DFT results

| crystal | space group | system | theory | calculated bandgap [eV] | measured |
|---|---|---|---|---|---|
| SiP | No. 160 | pressurized to 1 GPa | rev-vdW-DF2 | 0.00 | SiP (Cmc21) at ambient pressure: band gap 1.71 eV |
| Ta₃Al₂ | No. 127 | - | HSE | 0.00 | - |
| KBr₂ | No. 12 | - | PBE0-1/3 | 4.80 | - |
| CsInBr₂ | No. 166 | (0001) in-plane biaxial strain of +2.25% | mBEEF | 3.22 | - |